Simulation summary

SrLa3SbSe4 in Pnma; r2SCAN meta-GGA; total magnetic moment per atom: 0.00 Bohr magnetons per atom
triclinic Sn2Cu3O5 in P1, No. 1; HSE06+D3; total magnetic moment per atom: 0.00 Bohr magnetons per atom
ZrWTe4 in C2/m; r2SCAN+rVV10; total magnetic moment per atom: 0.00 Bohr magnetons per atom
cubic AlNbTi2 in Fm-3m, No. 225; r2SCAN meta-GGA (remark: the magnetic order is undecided); total magnetic moment per atom: 0.00 Bohr magnetons per atom
BN in F-43m; r2SCAN+rVV10; total magnetic moment per atom: 0.00 Bohr magnetons per atom
monoclinic MnNiLu2O6 in P2_1/c, No. 14; r2SCAN+U; total magnetic moment per atom: 0.50 Bohr magnetons per atom [lab value: saturation moment per atom = 0.52 μB (2.5 K, magnetometry)]
FeTiSnO6 in P21/c; r2SCAN+U+rVV10; total magnetic moment per atom: 0.06 Bohr magnetons per atom
monoclinic Sc2Mn2S5 in P2/m, No. 10; r2SCAN meta-GGA; total magnetic moment per atom: 0.00 Bohr magnetons per atom
trigonal InZn3Cu3 in P-3m1, No. 164; r2SCAN meta-GGA; total magnetic moment per atom: 0.00 Bohr magnetons per atom
monoclinic PdCoS2 in C2, No. 5; r2SCAN meta-GGA; total magnetic moment per atom: 0.00 Bohr magnetons per atom
tetragonal W3Si4 in I4/mmm, No. 139; r2SCAN meta-GGA; total magnetic moment per atom: 0.00 Bohr magnetons per atom
tetragonal zirconium tetrafluoride in I4_1/amd, No. 141; r2SCAN+rVV10; total magnetic moment per atom: 0.00 Bohr magnetons per atom
TiMo3Sn2 in P4/mmm; r2SCAN meta-GGA; total magnetic moment per atom: 0.00 Bohr magnetons per atom
orthorhombic MnCo2Si in Imm2, No. 44; r2SCAN meta-GGA; total magnetic moment per atom: 1.52 Bohr magnetons per atom [lab value: MnCo2Si (L2_1 Heusler, Fm-3m): saturation moment per atom = 1.242 μB (5 K, SQUID magnetometry)]
Na2FeIrO6 in P21/c; r2SCAN+U; total magnetic moment per atom: 0.30 Bohr magnetons per atom
cuprite-type silver(I) oxide; r2SCAN+rVV10; total magnetic moment per atom: 0.00 Bohr magnetons per atom